DFT results

When FePd3 (#123) (using the FeCo3 cell parameters) is calculated with GGA-PBEsol, the mean distance to the nearest neighbour is 2.404 Å and the mean distance from the Pd site to its 12 nearest neighbours is 2.482 Å.
Measurements on unstrained AgCl (Fm-3m) find a highest zone-centre phonon of 119 cm⁻¹ (25 K, far-infrared reflection). We ran DFT-LDA on rock-salt AgCl (#225) (biaxially strained by +1% in the (001) plane, cell otherwise fixed) (remark: without LO-TO splitting) and found that its highest zone-center phonon frequency is 132 cm⁻¹.
When Sn3Sb2Te6 (C2/m) (+0.5% biaxial strain in the (010) plane) is calculated with GGA-PBEsol, the volume is 31.9 Å³ per atom.
When Nb2Cd3Bi4 (#215) is calculated with GGA-PBEsol, the volume is 30.6 Å³ per atom.
Measurements on ZrAs (P63/mmc) find a volume of 20.16 Å³/atom (diffraction). We ran PET-OMAD-S (machine-learned potential) on ZrAs (Fm-3m) and found that its volume is 19.7 Å³ per atom.
Experimentally, Ru (P63/mmc) at ambient pressure has a = 2.706, c = 4.28 Å (powder, 293 K, X-ray diffraction). Experimentally, Ru (hcp, P63/mmc) at ambient pressure has a density of 12.2 g/cm³ (293 K). When hcp Ru (#194) (at 2 gigapascals) is calculated with GGA-PBEsol, the lattice constant a is 2.687 Å, the lattice constant c is 4.235 Å, the density is 12.68 g/cm³, the mean distance to the nearest neighbour is 2.625 Å, the shortest distance from Ru to its first shell of neighbours is 2.625 Å and the longest distance from Ru to its first shell of neighbours is 2.687 Å.
We ran WC on PdIn4 (C2/m) and found that its density of states within about 0.2 eV of the Fermi level is 0.374 states/eV per atom.
When TiSiO4 (#150) is calculated with r2SCAN meta-GGA, the theoretical band gap is 4.16 eV.